Ge2WCrTe6, sheet, +4.8% biaxial strain in its plane by PW91 (remark: doubtful) → workfunction 4.69 eV
PbSrTi2O6 (space group P4/mmm, No. 123) by revTPSS → mh* (harmonic average over directions) 0.488 m0
Ga2AlAs3 (space group Cm) by DFT (LDA) (remark: doubtful: it includes the strain energy of another functional's geometry) → energy per atom referenced to the Imm2 atomic arrangement -0.283 meV/atom
LaCu (space group Pm-3m, No. 221) by r2SCAN+rVV10 → formation energy from the elements -0.11 eV atom⁻¹
ZrCr2N3 (space group I4/mmm) by PET-OMat-S (machine-learned potential) (remark: not the ground state) → volume 10.3 A^3/atom
Li2TaNbO6 (space group Amm2), +4.5% biaxial strain in the (100) plane by DFT (PBEsol) → calculated lowest direct bandgap 3.465 eV
AgPdSi2 (space group Cmcm) by optB88-vdW → calculated band-gap energy 0.00 eV
ordered W0.5Mo0.5 (space group R-3m, No. 166), at 3 GPa by TPSS → calculated band-gap energy 0.00 eV
simple cubic Sb, started as P21/m by WC (remark: doubtful: it includes the strain energy of another functional's geometry) → energy relative to the Pm-3m phase -12.38 meV/atom
Na6GeS (space group P-6m2, No. 187) by DFT (PBEsol) → unit cell dimension a 5.087 Å, c lattice constant 8.995 Å, density 1.999 g/cm³, mean nearest-neighbour distance 2.927 Å, minimum first-shell coordination distance d_min of Na 2.873 Å, largest Na–ligand distance in the first coordination shell 3.356 Å
TiSiO4 (space group Pmma, No. 51) by rigid-ion Morse (force field) → volume 20.0 A^3/atom
Mg3Al2N4 (space group C2/c, No. 15), +1.2% uniaxial strain along [100] by DFT (r2SCAN) → volume 10.8 A^3/atom
TiPdSi2 (space group P21/m, No. 11), -0.8% biaxial strain in the (100) plane by DFT (PBE) → calculated band-gap energy 0.00 eV
A15 Nb3Sn by DFT (PBE) → density of states within about 0.2 eV of the Fermi energy 1.432 states/eV per atom
ordered Mo0.5W0.5Te2 (space group P-6m2, No. 187) by DFT (PBE) (remark: doubtful) → mh* (harmonic average over directions) 0.541 m0
MnI2, atomically thin sheet by WC → mh* (harmonic average over directions) 0.533 m0, maximum local spin moment 4.510 μ_B
InNaS (space group P4/mmm, No. 123) by SevenNet-0 (machine-learned potential) → c44 3.73 GPa, ν (Hill average) 0.277, longitudinal sound speed in the polycrystalline material 2.968 km s⁻¹, aggregate shear-wave velocity VS 1.649 km s⁻¹, Debye characteristic temperature from elastic data 179.5 K
ordered InSe0.25S0.75 (space group P-3m1, No. 164), +1% biaxial strain in the (0001) plane by PBE+D3(BJ) → volume 27.4 A^3/atom
LiMnBO3 (space group P-6, No. 174) by PBE+U → maximum local spin moment 4.620 μ_B
LaYAl2O6 (space group I-42m, No. 121) by MACE-MPA-0 (machine-learned potential) → volume 10.8 A^3/atom
Zn6SeTe5 (space group Cmmm, No. 65) by hybrid DFT (HSE06) → calculated band-gap energy 0.00 eV
Li6SiMoO8 (space group Pm, No. 6), +1.5% biaxial strain in the (001) plane by PET-OMAD-S (machine-learned potential) → total energy per atom referenced to zero strain 1.809 meV/atom, average in-plane normal stress (+ tensile, − compressive) 1.804 GPa
MgS (space group P63mc, No. 186), -2.25% biaxial strain in the (11-20) plane, other dimensions held by DFT (LDA) → calculated lowest direct bandgap 3.258 eV
MoRhCo2 (space group P3m1) by SevenNet-0 (machine-learned potential) → volume 13.1 A^3/atom
CrMnV2O8 (space group C2/m, No. 12), -0.5% biaxial strain in the (001) plane by DFT (PBE) → volume 12.0 A^3/atom
cubic perovskite PbZrO3 by DFT (PBEsol) (remark: doubtful) → density 8.089 g/cm³ [measured: density 7.9826 g/cm³ (cubic perovskite, 520 K, X-ray density from lattice constant)]
Sc5InN6 (space group P2/m, No. 10), +2% uniaxial strain along [010] by PW91 → average electron effective mass 0.30 m0
alpha-quartz SiO2 (space group P3221) by Vashishta (force field) → volume 12.6 A^3/atom [measured: volume 12.62 Å³/atom (diffraction)]
In2NP (space group P-4m2, No. 115) by DFT (PBEsol) → formation energy from the elements 0.03 eV atom⁻¹
B1 BaSe by GW (G0W0@PBE) → calculated lowest direct bandgap 3.318 eV [measured: smallest direct gap 3.66 eV (NaCl structure, 2 K, at X)]
SrCd (space group Pm-3m) by DFT (r2SCAN) → volume 33.0 A^3/atom [measured: volume 32.07 Å³/atom (diffraction)]
cubic EuTiO3 by SevenNet-l3i5 (machine-learned potential) → volume 12.2 A^3/atom [measured: volume 11.91 Å³/atom (diffraction)]